DFT results

With revPBE, we obtain for α-V2O5 (remark: it relaxed far from the starting structure) a mean atomic volume of 20 Å³ per atom. Measurements on V2O5 (Pmmn) find a volume of 12.91 Å³/atom (diffraction).
Calculations on NaYTe4O10 in P42/nbc with r2SCAN+rVV10 yield a mean atomic volume of 17 Å³ per atom. Experimentally, it has a volume of 16.82 Å³/atom (298 K, diffraction).